DFT results

HfSnS4 (Pmc21), sheet, 3 layers by r²SCAN+rVV10 => E_vac − E_VBM 6.90 eV
In6IrSSe2 (P1, No. 1) by GGA-PBEsol => lattice parameter along the a axis 6.479 angstrom, b 6.721 angstrom, c-axis lattice parameter 7.655 angstrom
FePt2Au (P4/mmm), (110) surface, 3.9 Å film by EAM (force field) => specific surface energy 2.06 J m-2
InSn3 (I4/mmm, No. 139), Pb substitutional on In, 1-in-8 replacement by HSE (remark: doubtful) => substitution energy E_sub -0.03 eV
Pt7Sn (Fm-3m, No. 225) by BEEF-vdW => average DOS within approximately ±0.4 eV of the Fermi level 0.997 states/eV per atom
perovskite O3SnSr (Pnma, No. 62), Lu substitutional on Sr, 1-in-8 replacement by PBEsol+D3 => calculated largest spacing between adjacent energy levels near the Fermi level 1.790 eV, calculated highest occupied to lowest unoccupied eigenvalue gap 0.000 eV [measured: undoped O3SnSr (Pnma): band gap = 4.1 eV]
Ag2CuAl (P2/m), neutral Al vacancy, 32-atom cell, from the pure elements by PET-OMat-S (machine-learned potential) => energy of formation 1.06 eV
Si2Ta2Zr (P4/mbm, No. 127), Hf substitutional on Zr, 1-in-6 replacement by r²SCAN+SOC => average DOS within approximately ±0.4 eV of the Fermi level 0.278 states/eV per atom